Calculated properties

elpasolite NaK2AlF6 / r²SCAN0 / calculated lowest direct band-gap energy E_dir 10.97 eV
Ca2AuP (Fm-3m) / SOGGA11 (remark: without LO-TO splitting) / maximum zone-center phonon frequency (no LO-TO splitting) 195 cm⁻¹
hexagonal Fe3GaSi2 (P6/mmm) / DFT (PBEsol) / atomic volume 13.1 Å³/atom
Ba2IrH5 (I4mm) / DFT (PBEsol) (remark: doubtful) / directionally averaged hole effective mass (harmonic mean) 1.547 m_0
tetragonal ScCu2NiB (P4/mmm) / DFT (PBEsol) / C33 318.1 GPa / C44 29.64 GPa / ν_VRH 0.361 / polycrystalline P-wave velocity 5.771 km s⁻¹ / isotropic aggregate VS 2.690 km s⁻¹ / Debye temperature from elastic constants 391.1 K
hexagonal MnNbAl (P63/mmc) / r2SCAN meta-GGA / spin polarization ratio near the Fermi energy 2.85 % / largest single-site spin moment (m_max) 3.457 Bohr magnetons
L12 FePd3, +4.5% biaxial strain in the (110) plane, other dimensions held / DFT (PBEsol) / magnetization M 1.08 μB/atom [experiment: unstrained FePd3 (Pm-3m): saturation moment per atom 1.09 μB (experimental moment per formula unit)]
Zr3Ag3Cu2 (P-62m) / EAM (force field) (remark: doubtful: it relaxed to a cell whose proportions differ from the given one's by over 8%) / K0 122 GPa
Ba2SiGeO6 (P21) / r2SCAN meta-GGA / me* 0.44 m_0
InAl5AsSb5 (P3m1), +1.5% biaxial strain in the (11-20) plane / TM / atomic volume 29.4 Å³/atom
Ba2MgV2O8 (R-3m) / DFT (PBEsol) / calculated electronic band gap 3.58 eV
InBiTe2 (R-3m) / rev-vdW-DF2 / calculated electronic band gap 0.00 eV
orthorhombic SrAu2GaSn (Imm2) / r²SCAN-L / atomic volume 23.7 Å³/atom
rhombohedral MgTl2O2 (R-3m) / HSEsol / calculated electronic band gap 1.27 eV
hexagonal MgZrAg (P63/mmc) / HSE06 hybrid DFT / formation energy from the elements -0.04 eV per atom
MgCd3S4 (P-43m), -0.8% biaxial strain in the (001) plane / r2SCAN meta-GGA / lowest Γ-point phonon frequency excluding acoustic modes (imaginary reported as negative) 53.95 cm⁻¹